Calculated properties

* Fe5Ga (space group Cmmm), +1.6% biaxial strain in the (001) plane: DFT-r2SCAN (remark: without LO-TO splitting) highest phonon wavenumber at q = 0 (without LO–TO splitting) 299 cm-1
* D022 VAl3 (space group I4/mmm), +6.75% shear strain between [100] and [001]: DFT-PBEsol (remark: without LO-TO splitting) highest phonon wavenumber at q = 0 (without LO–TO splitting) 396 cm-1
* cubic Co2 Nb1 Zn1 (space group No. 225): DFT-HSE06 (remark: doubtful; without LO-TO splitting) highest phonon wavenumber at q = 0 (without LO–TO splitting) 235 cm-1
* TaPd (space group P4/nmm), +0.8% uniaxial strain along [100]: EAM (force field) (remark: without LO-TO splitting) highest phonon wavenumber at q = 0 (without LO–TO splitting) 162 cm-1
* Ti2Cr (space group Cmcm), at 4 GPa: DFT-PBEsol (remark: without LO-TO splitting) highest phonon wavenumber at q = 0 (without LO–TO splitting) 278 cm-1
* tetragonal Ag3 Hg1 Ti4 (space group No. 139): DFT-r2SCAN (remark: without LO-TO splitting) highest phonon wavenumber at q = 0 (without LO–TO splitting) 259 cm-1
* orthorhombic O2 Sr1 (space group No. 71), -2% [100] uniaxial strain: DFT-PBEsol (remark: without LO-TO splitting) highest phonon wavenumber at q = 0 (without LO–TO splitting) 902 cm-1 [measured: unstrained O2 Sr1 (I4/mmm): highest zone-centre phonon = 865 cm⁻¹ (powder, Raman)]
* Cd4PbS4Se (space group R3m), on the lattice of Cd4HgS4Se: DFT-HSE06 (remark: without LO-TO splitting) highest phonon wavenumber at q = 0 (without LO–TO splitting) 324 cm-1
* trigonal Bi2 Se3 (space group No. 164): r2SCAN+D3(BJ) (remark: without LO-TO splitting) highest phonon wavenumber at q = 0 (without LO–TO splitting) 185 cm-1 [measured: Bi2 Se3 (R-3m): highest zone-centre phonon = 178 cm⁻¹ (at 4 K, by Raman scattering, on a single crystal)]
* B11 TiCu: GAM (remark: without LO-TO splitting) highest phonon wavenumber at q = 0 (without LO–TO splitting) 311 cm-1
* wolframite-type NiMoO₄ (space group No. 13), -1.2% [100] uniaxial strain: DFT-HSE06 (remark: not the ground state; without LO-TO splitting) highest phonon wavenumber at q = 0 (without LO–TO splitting) 903 cm-1 [measured: unstrained NiMoO4 (P2/c): highest zone-centre phonon = 852 cm⁻¹ (polycrystal, 295 K, Raman spectroscopy)]
* rhombohedral F6 Hg1 Pb1 (space group No. 148): DFT-r2SCAN (remark: without LO-TO splitting) highest phonon wavenumber at q = 0 (without LO–TO splitting) 518 cm-1
* orthorhombic Au1 Cu1 K2 O4 (space group No. 38), at the lattice parameters of Rb₂CuAuO₄: DFT-r2SCAN (remark: without LO-TO splitting) highest phonon wavenumber at q = 0 (without LO–TO splitting) 631 cm-1
* weberite-type La₃TaO₇, uniaxial strain ∥ [100]: +1%, transverse dimensions constant: DFT-PBEsol (remark: without LO-TO splitting) highest phonon wavenumber at q = 0 (without LO–TO splitting) 839 cm-1
* rhombohedral As1 H1 Mg2 (space group No. 166): DFT (LDA) (remark: without LO-TO splitting) highest phonon wavenumber at q = 0 (without LO–TO splitting) 672 cm-1
* ferroelectric LiNbO₃ (space group No. 161), -1.2% [0001] uniaxial strain: DFT-r2SCAN (remark: without LO-TO splitting) highest phonon wavenumber at q = 0 (without LO–TO splitting) 892 cm-1 [measured: unstrained LiNbO3 (R-3): highest zone-centre phonon = 738 cm⁻¹ (powder, Raman scattering)]
* Ga4AlBN6 (space group R3), +1% uniaxial strain along [0001]: DFT-PBEsol (remark: without LO-TO splitting) highest phonon wavenumber at q = 0 (without LO–TO splitting) 772 cm-1
* orthorhombic Nb1 W3 (space group No. 71), at a pressure of 8 GPa: SevenNet-0 (machine-learned potential) (remark: without LO-TO splitting) highest phonon wavenumber at q = 0 (without LO–TO splitting) 199 cm-1
* tetragonal Cu2 Mg3 Pb1 (space group No. 123): DFT-r2SCAN (remark: without LO-TO splitting) highest phonon wavenumber at q = 0 (without LO–TO splitting) 278 cm-1
* monoclinic S2 Se1 Sn6 Te3 (space group No. 12): PET-MAD-S 1.6 (machine-learned potential) (remark: without LO-TO splitting) highest phonon wavenumber at q = 0 (without LO–TO splitting) 139 cm-1
* trigonal Ba3 Bi2 Fe1 O9 (space group No. 164), strained +4.5% in shear between [11-20] and [1-100]: PET-OMat-S (machine-learned potential) (remark: without LO-TO splitting) highest phonon wavenumber at q = 0 (without LO–TO splitting) 607 cm-1
* tetragonal Al4 As2 P1 Sb1 (space group No. 111), +2.4% [110] uniaxial strain: DFT-r2SCAN (remark: without LO-TO splitting) highest phonon wavenumber at q = 0 (without LO–TO splitting) 397 cm-1
* rhombohedral Ni3 O6 Pt1 (space group No. 146), (0001) plane strained biaxially by +3%, remaining dimensions unchanged: DFT-r2SCAN (remark: without LO-TO splitting) highest phonon wavenumber at q = 0 (without LO–TO splitting) 589 cm-1
* trigonal Se4 Sn3 Te2 (space group No. 164): rev-vdW-DF2 (remark: without LO-TO splitting) highest phonon wavenumber at q = 0 (without LO–TO splitting) 213 cm-1